Computed values

Calculations on Pb₃S₂Se(112̄0) surface (P3̄m1, no. 164) (4.2 Å thick film) with hybrid DFT (HSE06) yield a VBM depth below vacuum of 5.22 eV.

Calculations on the (001) facet of molybdenum (Mo) (4.7 Å thick film) with DFT (PBEsol) yield a WF of 4.15 eV. Measurements on it find a work function of 4.53 eV (bcc, single crystal, (001) face).

Calculations on the (001) surface of rock-salt YN (Fm-3m) (12.1 Å film) with HSE06@PBE yield a theoretical lowest direct band-gap energy E_dir of 1.356 eV. Experimentally, bulk YN (Fm-3m) has a smallest direct gap of 1.45 eV (powder, optical absorption edge).

Calculations on ordered Cd₀.₂₅Zn₀.₇₅Se₀.₇₅Te₀.₂₅ (Pmm2, no. 25) with HSE06@PBE yield a theoretical band gap of 1.53 eV.